At the r2SCAN level, chalcopyrite copper aluminum disulfide (+3% uniaxial strain along [001]) shows a min. optical phonon freq. at Γ (imag. as negative) of 84.08 1/cm, a one-third of the trace of the high-frequency dielectric tensor of 6.017, a mean long-wavelength refractive index of 2.453 and a birefringence Δn (ne − no) of 0.019. Measurements on unstrained CuAlS2 (chalcopyrite, I-42d) find a refractive index of 2.4.

According to r2SCAN, γ-Ge3N4 (Fd-3m) has a min. optical phonon freq. at Γ (imag. as negative) of 155.2 1/cm, a one-third of the trace of the high-frequency dielectric tensor of 6.312, a mean long-wavelength refractive index of 2.512 and a birefringence Δn (ne − no) of 0.000. As measured, it has a refractive index of 2.4 (Brillouin scattering combined with laser ultrasonics).

According to PET-OMat-S (machine-learned potential), CaLu2Ru (P4/mmm) has a min. optical phonon freq. at Γ (imag. as negative) of 60.44 1/cm.

According to r2SCAN, NaNCO (Cmcm) has a min. optical phonon freq. at Γ (imag. as negative) of 91.14 1/cm, a one-third of the trace of the high-frequency dielectric tensor of 2.291 and a mean long-wavelength refractive index of 1.513.

According to PBEsol, V2MoB6 (P6/mmm) has a min. optical phonon freq. at Γ (imag. as negative) of 148.4 1/cm, an ab-plane electron-phonon resistivity at room temperature of 23.48 μΩ-cm, a 300 K lattice-scattering resistivity along c of 15.62 μΩ-cm, a λe-ph of 0.642 and an electronic mean free path ℓ at room temperature of 4.701 nm.

According to r2SCAN, ZrSi2CGe2 (Imm2) has a min. optical phonon freq. at Γ (imag. as negative) of 55.42 1/cm.

According to GAM, NiAlP (P-6m2) (on the lattice of MgNiP) has a min. optical phonon freq. at Γ (imag. as negative) of 123.4 1/cm.

At the PET-OMat-S (machine-learned potential) level, W3Si4 (I4/mmm) (+1.12% shear strain between [110] and [001]) shows a min. optical phonon freq. at Γ (imag. as negative) of 116.0 1/cm.

According to HSE06, AlGa2BAs4 (P3m1) (on the lattice of Ga2AlBP4) has a min. optical phonon freq. at Γ (imag. as negative) of 38.13 1/cm.

At the PET-OMat-S (machine-learned potential) level, CoReGe (P6_3/mmc) shows a min. optical phonon freq. at Γ (imag. as negative) of -33.67 1/cm.

At the r2SCAN level, 4H-zinc sulphide (-2% uniaxial strain along [11-20]) shows a min. optical phonon freq. at Γ (imag. as negative) of 55.93 1/cm, a one-third of the trace of the high-frequency dielectric tensor of 5.417 and a mean long-wavelength refractive index of 2.328. In the lab, unstrained ZnS (phase not stated) shows an electronic permittivity of 5.07 (300 K) and a refractive index of 2.35 (at 589 nm, 293 K).

At the PBEsol level, Co2ZrSb2 (I4/mmm) shows a min. optical phonon freq. at Γ (imag. as negative) of 76.16 1/cm.

At the HSE06 level, CuSrGe (P6_3/mmc) (+0.8% biaxial strain in the (11-20) plane) shows a min. optical phonon freq. at Γ (imag. as negative) of 65.15 1/cm.

According to optB88-vdW, Mg5SrP4 (P-3m1) has a min. optical phonon freq. at Γ (imag. as negative) of 95.85 1/cm.

According to HSE06+D3, PtZr2S6 (P-3m1) (+1% uniaxial strain along [1-100]) has a min. optical phonon freq. at Γ (imag. as negative) of 21.24 1/cm.

According to PBEsol, CrTa4 (R-3m) has a min. optical phonon freq. at Γ (imag. as negative) of 125.7 1/cm.